{"formula": "NaCl-type SrO", "experiment": "band gap 6.0 eV", "xc": "RS-DDH", "theoretical VBM–CBM gap [eV]": 5.5}
{"formula": "GdOF", "sg": "No. 166", "xc": "HSE06", "theoretical VBM–CBM gap [eV]": 6.2}
{"formula": "Au3Mo", "sg": "No. 194", "case": "using the MoIr3 cell parameters", "xc": "PBEsol", "theoretical VBM–CBM gap [eV]": 0.0}
{"formula": "Zn3AuIr2", "sg": "No. 123", "xc": "LDA", "theoretical VBM–CBM gap [eV]": 0.0}
{"formula": "SiGe", "sg": "Pmma", "case": "at 2 GPa", "experiment": "Si0.5Ge0.5 (alloy, amorphous): optical gap 1.43 eV (film, hydrogenated a-Si,Ge:H, about 50 at.% Ge, magnetron sputtered, Tauc plot)", "xc": "HSE06", "theoretical VBM–CBM gap [eV]": 0.9}
{"formula": "Cs2Te5", "sg": "C2/m", "case": "on the lattice of Rb2Te5", "xc": "HSE06", "theoretical VBM–CBM gap [eV]": 1.0}
{"formula": "PtRuO4", "sg": "No. 65", "case": "(001) in-plane biaxial strain of -1.2%", "xc": "PBEsol", "theoretical VBM–CBM gap [eV]": 0.0}
{"formula": "1T-HfSe2", "sg": "P-3m1", "case": "-2% uniaxial strain along [0001]", "experiment": "unstrained HfSe2 (P-3m1): band gap 1.24 eV (300 K, transmittance and thermoreflectance)", "xc": "LDA", "theoretical VBM–CBM gap [eV]": 0.3}
{"formula": "PdNaCsH2", "sg": "No. 107", "xc": "LDA", "theoretical VBM–CBM gap [eV]": 0.3}
{"formula": "Kr", "sg": "No. 223", "experiment": "Kr (Fm-3m): band gap 11.59 eV", "xc": "rVV10", "theoretical VBM–CBM gap [eV]": 6.5}
{"formula": "Hf2CN4", "sg": "No. 164", "xc": "PBEsol", "theoretical VBM–CBM gap [eV]": 2.4}
{"formula": "Al2Sr3O6", "sg": "No. 139", "case": "(001) in-plane biaxial strain of +0.8%", "experiment": "unstrained Al2Sr3O6 (Pa-3): band gap 6.3 eV", "xc": "HSE06", "theoretical VBM–CBM gap [eV]": 3.6}
{"formula": "MgInGa4S8", "sg": "F-43m", "case": "-3% uniaxial strain along [111]", "xc": "HSE06", "theoretical VBM–CBM gap [eV]": 0.0}
{"formula": "YRhTe", "sg": "F-43m", "case": "-1.6% biaxial strain in the (111) plane", "xc": "HSE06", "theoretical VBM–CBM gap [eV]": 0.9}
{"formula": "GaYF6", "sg": "No. 225", "xc": "mBEEF", "theoretical VBM–CBM gap [eV]": 7.3}
{"formula": "Mg2CdZn3O6", "sg": "P3m1", "xc": "r2SCAN+rVV10", "theoretical VBM–CBM gap [eV]": 1.9}